LAK predicts that BaO₂ in Pnma (external pressure of 3 GPa) (remark: doubtful) has a CBM effective mass of 1.91 m_0. PBE gives GeSi₃C₃Sn in Pmm2 ([100] axis strained uniaxially by +1.5%) a maximum first-shell bond length around silicon of 1.937 angstrom and an average strain perpendicular to the loading direction of -0.374 %. PBE predicts that Ta in Im-3m (at 5 GPa) has an atomic volume of 17.8 Å3/atom. In the lab, Ta (Im-3m) at ambient pressure shows a volume of 18.01 Å³/atom (diffraction). r²SCAN predicts that anatase TiO₂ in I4₁/amd (remark: doubtful: it includes the strain energy of another functional's geometry) has an energy relative to the P6422 phase of -151.0 meV/atom. PET-OMat-S (machine-learned potential) predicts that Ge₃Si₃N₈ in C2 has a bulk modulus B of 216 GPa. PBE predicts that FeLi₂P₂S₆ in P312 (biaxially strained by +1% in the (0001) plane) has a largest atomic spin magnetic moment of 3.404 μB. revTPSS predicts that IrAl2 in P4/mmm (+1% uniaxial strain along [110]) has an average DOS within approximately ±0.2 eV of the Fermi level of 0.331 states/eV per atom and a mean Fermi velocity ⟨vF⟩ of 8.270 10⁵ m/s. PBE predicts that ZrSi₂O₆ in C222 has an atomic volume of 17.4 Å3/atom.